Computed values

compound  symmetry  case  method  remark  atomic volume [Å^3/atom]  observed
Ba2ZrTiO6  P4/mmm  -1% uniaxial strain along [001]  r2SCAN  -  14  -
MgZr  R-3m  -  PBEsol  -  22  -
monoclinic SnGe₂Si₃N₈  C2/m  ε_[100] = +2.4%, uniaxial  LDA  -  10  -
rhombohedral ordered PbS₀.₅Se₀.₅  R3̄m  -  PBE  -  28  -
trigonal MgCdSTe  P3m1  (0001)-plane biaxial strain: +3%  PBE+D3(BJ)  -  30  -
orthorhombic zirconium tantalum niobium nitride ZrTaNbN₃  Imm2  -  LDA  -  11  -
monoclinic indium aluminum oxide InAlO₃  Cm  -  r2SCAN  -  11  -
rhombohedral indium bismuth telluride InBi₃Te₃  R3m  (0001)-plane biaxial strain: +3%  GFN1-xTB (tight binding)  -  31  -
AlBNP  P-6m2  -  PBE+D3(BJ)  -  14  -
SnSiO4  I41md  +2.4% biaxial strain in the (001) plane  rigid-ion Morse (force field)  -  11  -
rhombohedral Ge₄Si₃C₃  R3m  pressure: 1.5 GPa  PBEsol  -  16  -
InAl3O6  Cm  +0.5% biaxial strain in the (001) plane  PBE+D3(BJ)  -  11  -
cubic SrSnO₃  -  ε_[111] = +1%, uniaxial  PET-OMat-S+D3(BJ) (machine-learned potential)  -  14  unstrained SrSnO3 (Pnma): volume 13.13 Å³/atom (diffraction)
rock-salt CaS  Fm3̄m  (111)-plane biaxial strain: -1.2%  PBE  -  23  unstrained CaS (Fm-3m): volume 23.03 Å³/atom (diffraction)
SnSi2CGe2  Imm2  +0.8% uniaxial strain along [010]  LDA  -  19  -
PbSi7C8  P3m1  -  SevenNet-0 (machine-learned potential)  -  11  -
rhombohedral CuGe₃SSe₃  R3m  -  PBE  -  20  -
GeSi2  P3m1  -2% uniaxial strain along [0001]  PBE  -  21  -
hexagonal scandium manganese gallium germanide ScMn₆GaGe₅  P6̄m2  -  PBE  -  14  -
TiCo6Ge6  P6/mmm  -  MACE-MPA-0 (machine-learned potential)  -  13  -
rhombohedral yttrium scandium aluminum nitride YSc₂AlN₄  R3m  -  PET-MAD-S 1.6 (machine-learned potential)  -  11  -
B1 InN  -  -  LDA  -  12  InN (P63mc): volume 15.39 Å³/atom (diffraction)
trigonal hafnium tantalum niobium nitride HfTa₂NbN₄  P3m1  -  PBE  -  14  -
LiZnF3  Pnma  -  LDA  -  10  -
orthorhombic Cd₄ZnSe₂Te₃  Imm2  -  PBEsol  -  30  -
trigonal ZrWSe₂S₂  P3m1  -  GFN1-xTB (tight binding)  doubtful: it relaxed to a cell whose proportions differ from the given one's by over 8%  20  -
Li2La2Ti3O10  I4/mmm  +1% biaxial strain in the (110) plane  PET-OMat-S (machine-learned potential)  -  12  -
Ca3Ag3AsP2  P-6  -  PET-OMAD-S (machine-learned potential)  -  20  -
monoclinic ordered SnS₁.₅Se₀.₅  Cm  pressure: 3 GPa  r2SCAN+rVV10  -  22  -
tetragonal ordered Ni₃Ge₀.₅Si₀.₅  P4/mmm  ε_[001] = -2%, uniaxial  PET-OMat-S (machine-learned potential)  -  11  -
monoclinic zirconium titanium vanadium oxide ZrTiV₂O₈  Cm  -  MACE-MPA-0 (machine-learned potential)  -  13  -
14H-SiC  P3m1  -  PET-OMat-S (machine-learned potential)  -  10  volume 10.35 Å³/atom (diffraction)